Computed values

We ran r²SCAN on hafnium iridium boride (HfIrB) in No. 62 and found that its mass density is 15.73 g/cm^3, its energy relative to the most stable decomposition products is 162 meV/atom, its cohesive energy Ec is 7.41 eV/atom and its density of states at the Fermi energy is 0.35 per eV per atom. We ran rev-vdW-DF2 on NHS2F6 in No. 1 and found that its mass density is 2.17 g/cm^3. We ran r2SCAN+U+rVV10 on Co5O6 in C2/m and found that its heat of formation is -1.04 eV/atom. In the lab, YTaO4 (P2/c) shows a volume of 12.21 Å³/atom (diffraction). When M-YTaO4 in C2/c is calculated with PBE, the cell volume per atom is 12.5 A^3/atom. When MnVO7S in No. 1 (element: Li) is calculated with r2SCAN+U+rVV10, the mean binding energy of lithium in the interstices is 3.83 eV/atom, the average Li intercalation voltage is 3.83 V, the volumetric swelling on lithium uptake is 5.1 %, the moles of Li atoms taken up per mole of host formula units is 1 and the decomposition energy after filling with lithium (negative if stable) is 61 meV/atom. When CsK2AsO4 in I-42m is calculated with HSE06, the cell volume per atom is 20.5 A^3/atom. We ran r2SCAN+U on Sr4Mn3O9 in Imm2 and found that its site magnetic moment (max.) is 4.11 μ_B, its magnetization is 0.00 T and its ferromagnetic stabilization energy relative to the lowest competing magnetic order is -84 meV per magnetic atom. When NaBiV2O6 in I4mm is calculated with r2SCAN+U, the mass density is 5.56 g/cm^3.